## NbNi2Cu3Al2 (P3m1)
r²SCAN results
average volume per atom: 13.2 Å³/atom

## ScTiNO2 (No. 74)
GGA-PBEsol results
average volume per atom: 10.6 Å³/atom

## intermetallic Nb2VW (No. 123)
r²SCAN results
average volume per atom: 16.3 Å³/atom

## G-phase MnAl12
PET-OMAD-S (machine-learned potential) results
average volume per atom: 15.7 Å³/atom

## intermetallic Co3Pd5 (No. 123), ε_biax = +3% in the (001) plane
r²SCAN results
average volume per atom: 13.9 Å³/atom

## ordered In0.75Ga0.25P0.75As0.25 (No. 156)
DFT-LDA results
average volume per atom: 24.5 Å³/atom

## SnPb2STe2 (No. 12)
r²SCAN results
average volume per atom: 31.3 Å³/atom

## Cd4ZnS5 (R3m), +2.4% biaxial strain in the (0001) plane
GGA-PBEsol results
average volume per atom: 24.3 Å³/atom

## Ti5Mo3 (P4/mmm)
r²SCAN results
average volume per atom: 16.3 Å³/atom

## MgPb3SnS5 (magnesium lead tin sulfide) (No. 160)
r²SCAN results
average volume per atom: 24.4 Å³/atom

## brookite TiO2
Buckingham (force field) results
average volume per atom: 10.6 Å³/atom
lab value: volume = 10.72 Å³/atom (diffraction)

## Pb3CdTe4 (lead cadmium telluride) (No. 166), ε_biax = -2.4% in the (0001) plane
r²SCAN results
average volume per atom: 32.3 Å³/atom